Calculated properties

the Ag-Pt-Cu-Al compound AgPtCuAl (Pmmm) was studied in SevenNet-l3i5 (machine-learned potential), where its atomic volume equals 14.8 Å^3/atom.
the Ta-W-Mo compound Ta2W4Mo (R-3m) was studied in GGA-PBEsol, where its atomic volume equals 16.1 Å^3/atom.
the Ta-Nb-Mo-W compound Ta2Nb4Mo5W (Cm) was studied in HSEsol, where its atomic volume equals 16.2 Å^3/atom.
Within TM, ScAsSSe3 (P1) is found to have an atomic volume of 25.3 Å^3/atom.
titanium vanadium molybdenum nitride (Ti2VMoN4) (P-6m2) was studied in r²SCAN, where its atomic volume equals 9.5 Å^3/atom.
InAl2GaAs2Sb2 (Pm) (+1.5% (010) biaxial strain) was studied in GGA-PBEsol, where its atomic volume equals 27.6 Å^3/atom.
strontium zinc oxide (SrZnO2) (Pnma) was studied in rigid-ion Morse (force field), where its atomic volume equals 13.9 Å^3/atom. Measurements on SrZnO2 (Pnma) find a volume of 13.90 Å³/atom (diffraction).
titanium zirconium vanadium germanide (Ti2ZrVGe2) (P-4m2) was studied in PET-MAD-S 1.6 (machine-learned potential), where its atomic volume equals 16.8 Å^3/atom.
Within PET-MAD-S 1.6 (machine-learned potential), In3BP4 (R3m) is found to have an atomic volume of 22.2 Å^3/atom.
Within GGA-PBEsol, scandium copper gallium oxide (ScCu2GaO4) (P-3m1) is found to have an atomic volume of 11.8 Å^3/atom.
Within r²SCAN+rVV10, manganese cobalt boride (MnCoB) (Ima2) is found to have an atomic volume of 9.2 Å^3/atom.
InAl3P2As2 (R3m) was studied in PBEsol+D3(BJ), where its atomic volume equals 22.3 Å^3/atom.
Ti2NbSn (Cmcm) was studied in r²SCAN+SOC, where its atomic volume equals 18.0 Å^3/atom.
Within HSE, Mg2C (Fm-3m) is found to have an atomic volume of 13.2 Å^3/atom.
the Cd-Sc-Zr compound CdSc4Zr (P4/mmm) was studied in PET-MAD-S 1.6 (machine-learned potential), where its atomic volume equals 23.8 Å^3/atom.
cadmium chloride (CdCl2) (P3m1) was studied in rVV10, where its atomic volume equals 25.2 Å^3/atom. Measurements on CdCl2 (R-3m) find a volume of 24.94 Å³/atom (diffraction).
Within AM05, Pb5SnS5Se (P3m1) (+2.4% (0001) biaxial strain) is found to have an atomic volume of 26.5 Å^3/atom.
BaLa2Ga3 (P4/mmm) was studied in BLYP, where its atomic volume equals 31.1 Å^3/atom.
Within mBEEF, magnesium yttrium silicide (Mg2YSi2) (P4/mmm) is found to have an atomic volume of 19.9 Å^3/atom.
YRuO3 (Pnma) (+2.4% biaxial strain in the (010) plane) was studied in r²SCAN, where its atomic volume equals 11.7 Å^3/atom.
Within HISS, tantalum titanium tungsten carbide (Ta3TiW2C3) (P3m1) is found to have an atomic volume of 13.0 Å^3/atom.
Within PET-OMat-S (machine-learned potential), L10 AuCu (uniaxial strain ε = -2.4% along [001]) is found to have an atomic volume of 14.9 Å^3/atom. Experimentally, unstrained AuCu (P4/mmm) has a volume of 14.39 Å³/atom (diffraction).
GaAl2NP2 (Imm2) (P = 1.5 GPa) was studied in r²SCAN, where its atomic volume equals 16.5 Å^3/atom.
MgCdSSe (P3m1) (-1% biaxial strain in the (0001) plane) was studied in PBEsol+D3, where its atomic volume equals 24.5 Å^3/atom.
beryllium silver titanium selenide (BeAg2TiSe4) (I-4) (P = 2 GPa) was studied in GGA-PBEsol, where its atomic volume equals 21.9 Å^3/atom.
Within GGA-PBEsol, Ba4Mg2BiAsSb2 (Pm) is found to have an atomic volume of 35.4 Å^3/atom.
Within GGA-PBEsol, RbNa2LaI6 (R3) is found to have an atomic volume of 43.0 Å^3/atom.
the Sr-Pt-Pd compound Sr4PtPd (C2/m) was studied in optB88-vdW, where its atomic volume equals 38.8 Å^3/atom.
Within GGA-PBEsol, sodium zirconium oxide (NaZrO3) (C2/m) is found to have an atomic volume of 13.2 Å^3/atom.
10H-ZnS (+0.75% (11-20) biaxial strain) was studied in Stillinger-Weber (force field), where its atomic volume equals 19.9 Å^3/atom. Experimentally, unstrained ZnS (10-layer polytype, P63mc) has a volume of 19.76 Å³/atom (diffraction).
Within GFN1-xTB (tight binding), SnSi4C2Ge3 (Imm2) is found to have an atomic volume of 18.0 Å^3/atom.
Within GGA-PBEsol, Cs3KH3Br (Pmmm) is found to have an atomic volume of 34.7 Å^3/atom.